Compound & Symmetry & System & experimental value & Functional & Remark & Result \\
\hline
SnGeSSe & No. 160 & - & - & MACE-MPA-0 (machine-learned potential) & - & average volume per atom 25 Å³ per atom \\
IrCo & No. 6 & - & - & PET-OMat-S (machine-learned potential) & - & arithmetic mean of the Voigt and Reuss shear moduli 138.7 GPa; E$_{Hill}$ 341.0 GPa; Voigt-Reuss-Hill Poisson ratio ν$_{VRH}$ 0.229; longitudinal sound speed in the polycrystalline material 4.946 km/s; transverse wave speed c$_T$ in a polycrystalline solid 2.931 km/s; Debye characteristic temperature from elastic data 411.9 K \\
WMoTe$_4$ & No. 164 & under biaxial strain of +0.8% in the (0001) plane & - & rev-vdW-DF2 & - & average volume per atom 26 Å³ per atom \\
CsSnI$_2$Br & No. 123 & under biaxial strain of +2.4% in the (001) plane & - & revPBE & without LO-TO splitting & highest Γ-point phonon frequency 38 cm-1 \\
CHfSiO$_6$ & No. 1 & under biaxial strain of +3% in the (100) plane & - & PBEsol & - & lattice parameter a 4.273 angstrom; unit-cell parameter b 5.186 angstrom; lattice parameter c 5.418 angstrom; crystallographic density D$_x$ 4.738 g/cm3; ⟨d$_{NN}$⟩ 1.528 angstrom; shortest C–neighbor distance in the first coordination shell 1.334 angstrom \\
zinc-blende gallium bismuthide & - & under an applied pressure of 1 GPa & - & PET-OMAD-S (machine-learned potential) & - & average volume per atom 31 Å³ per atom \\
SnGeSi6 & P-42m & +2.25% uniaxial strain along [110], other dimensions held & - & HSE06@PBE & - & calculated E$_g$ 0.6 eV \\
ScInGa$_2$O$_6$ & No. 156 & - & - & WC & - & calculated E$_g$ 1.9 eV \\
GaAl$_3$As$_4$ & No. 8 & - & - & GLLB-SC & - & orientationally averaged effective hole mass (harmonic average) 0.289 m_0 \\
PbHgS$_2$ & No. 187 & - & - & rVV10 & - & crystallographic density D$_x$ 5.937 g/cm3; ⟨d$_{NN}$⟩ 2.624 angstrom; lattice parameter a 4.223 angstrom; lattice parameter c 17.09 angstrom; avg. NN distance at the Hg site (3 neighbors) 2.485 angstrom \\
LaScB$_2$O$_6$ & No. 148 & +1.5% strain along the [11$\bar{2}$0] axis, no transverse cell relaxation & - & PBEsol & doubtful & orientationally averaged effective hole mass (harmonic average) 1.819 m_0 \\
MoGeSi & No. 107 & (001)-plane biaxial strain: +3%, cell clamped out of plane & - & PBEsol & doubtful & electronic density of states near the Fermi level (within about 0.2 eV) 0.130 states/eV per atom \\
BaPbSn2O6 & Amm2 & +1.6% biaxial strain in the (001) plane, other dimensions held & - & MS2 & - & calculated lowest direct bandgap 1.434 eV \\
boron nitride & No. 216 & under biaxial strain of +1% in the (001) plane & unstrained BN (zinc blende, F-43m): highest zone-centre phonon = 1055 cm⁻¹ (UV Raman) & GFN1-xTB (tight binding) & without LO-TO splitting & highest Γ-point phonon frequency 996 cm-1 \\
In$_3$Al$_2$P$_5$ & No. 119 & under biaxial strain of -1% in the (001) plane & - & GFN1-xTB (tight binding) & - & average volume per atom 24 Å³ per atom \\
SrHfMn$_2$Ga$_{10}$ & No. 47 & under biaxial strain of -1.2% in the (001) plane & - & LDA & - & average volume per atom 16 Å³ per atom \\